Formula & Space group & Case & Method & Remark & E_vac − E_VBM [eV] & expt. \\
\hline
lithium azide (LiN3) & C2/m & (010) surface, 9.9 Å film & r2SCAN & - & 6.1 & - \\
In3GaPSb3 & R3m & (11-20) slab, 6.6 Å thin film & HSE06 & - & 5.1 & - \\
Sn5S6 & C2/m & (010) surface, 11.2 Å film & optB86b-vdW & - & 5.0 & - \\
CsMoO3 & P2_1/m & (110) slab, 8.0 Å thin film & r²SCAN+rVV10 & - & 3.7 & - \\
cesium monouranate & I4/mmm & (100) slab, 10.9 Å thin film & r2SCAN & - & 3.5 & - \\
Li2Ba2ThS5 & C2/m & (100) slab, 12.0 Å thin film & PBEsol & - & 4.8 & - \\
Sr3CaS4 & P4/mmm & (110) slab, 5.9 Å thin film & AM05 & - & 4.2 & - \\
Cs2ThI6 & P-3m1 & (10-10) slab, 7.2 Å thin film & HISS+SOC & - & 6.4 & - \\
cesium ozonide & P2_1/c & (001) slab, 7.7 Å thin film & LDA & - & 4.0 & - \\
STO & P2_1/m & (010) slab, 7.7 Å thin film & HSE06 & - & 6.2 & SrTiO3 (cubic perovskite, Pm-3m): ionisation energy = 7.5 eV ((001) face, photoelectron spectroscopy) \\
AsP3 & Pm & freestanding sheet, 3L & SCAN+rVV10 & doubtful & 5.1 & - \\
YScSb2 & - & (001) thin film, slab thickness ca. 8 Å, Miller indices {110} in the underlying cubic lattice, As substitution at the outermost Sb positions & PBEsol & - & 3.7 & - \\
scheelite-type LiBiF4 & - & (101) slab, 4.8 Å thin film & r²SCAN+D4 & - & 7.4 & - \\
AgCuF6 & R-3 & (11-20) slab, 5.2 Å thin film & HISS & - & 11.6 & - \\
CdHg4S2Se3 & Imm2 & (010) slab, 8.5 Å thin film & r²SCAN+D3(BJ) & - & 5.7 & - \\
dirubidium tetrachlorochromate & I4/mmm & (100) slab, 7.4 Å thin film & HSE12s & - & 5.4 & - \\